Computed values

TlAlSSe (P4/mmm, No. 123); PET-OMat-S (machine-learned potential); G_Hill 15.37 GPa; isotropic Young's modulus in the Voigt–Reuss–Hill (VRH) scheme 41.80 GPa; stiffness matrix element C11 95.17 GPa; stiffness matrix element C12 46.17 GPa; stiffness matrix element C13 36.47 GPa; stiffness matrix element C33 50.32 GPa
barium calcium tin oxide Ba4CaSn5O15 (P4/mmm, No. 123); MACE-MPA-0 (machine-learned potential); G_Hill 81.63 GPa; isotropic Young's modulus in the Voigt–Reuss–Hill (VRH) scheme 204.2 GPa; stiffness matrix element C11 253.6 GPa; stiffness matrix element C12 81.02 GPa; stiffness matrix element C13 76.51 GPa; stiffness matrix element C33 254.2 GPa
Zn4GeS6 (Cc, No. 9); MACE-MPA-0 (machine-learned potential); G_Hill 27.55 GPa; isotropic Young's modulus in the Voigt–Reuss–Hill (VRH) scheme 69.02 GPa
Ge; GFN1-xTB (tight binding); G_Hill 32.58 GPa; isotropic Young's modulus in the Voigt–Reuss–Hill (VRH) scheme 84.52 GPa; stiffness matrix element C11 103.7 GPa; stiffness matrix element C12 52.20 GPa; stiffness matrix element C44 38.12 GPa; Poisson's ratio (Hill) 0.297; vs experimental value: shear modulus = 55.3 GPa, Young's modulus = 138 GPa, C11 = 128.5 GPa (cubic, 298 K), C12 = 48.23 GPa (single crystal, 298 K), C44 = 68.3 GPa (single crystal, 300 K), Poisson's ratio = 0.26 (diamond, 300 K)
cadmium tin sulfide Cd4SnS6 (Cc, No. 9); PET-OMat-S+D3(BJ) (machine-learned potential); G_Hill 17.97 GPa; isotropic Young's modulus in the Voigt–Reuss–Hill (VRH) scheme 46.41 GPa; Poisson's ratio (Hill) 0.291; aggregate compressional wave velocity VP 3.600 km/s; S-wave velocity of the polycrystalline material 1.954 km/s; elastic-constant Debye temperature TD 223.8 K
KH2PO3Te (Cm, No. 8); SevenNet-l3i5+D3(BJ) (machine-learned potential); G_Hill 11.80 GPa; isotropic Young's modulus in the Voigt–Reuss–Hill (VRH) scheme 29.13 GPa; Poisson's ratio (Hill) 0.234; aggregate compressional wave velocity VP 3.271 km/s; S-wave velocity of the polycrystalline material 1.927 km/s; elastic-constant Debye temperature TD 251.4 K
YSc5N6 (P-3m1); MACE-MPA-0 (machine-learned potential); G_Hill 152.2 GPa; isotropic Young's modulus in the Voigt–Reuss–Hill (VRH) scheme 357.4 GPa; stiffness matrix element C11 386.3 GPa; stiffness matrix element C12 82.85 GPa; stiffness matrix element C13 74.63 GPa; stiffness matrix element C33 408.1 GPa
B4 MgS; PET-OMat-S+D3(BJ) (machine-learned potential); G_Hill 16.39 GPa; isotropic Young's modulus in the Voigt–Reuss–Hill (VRH) scheme 45.06 GPa; Poisson's ratio (Hill) 0.375; aggregate compressional wave velocity VP 6.234 km/s; S-wave velocity of the polycrystalline material 2.790 km/s; elastic-constant Debye temperature TD 333.3 K